Computed values

When NbTe4 in P4/mcc is calculated with r2SCAN meta-GGA, the mean atomic volume is 30.1 Å^3/atom. In the lab, NbTe4 (P4/mcc) shows a volume of 27.67 Å³/atom (diffraction).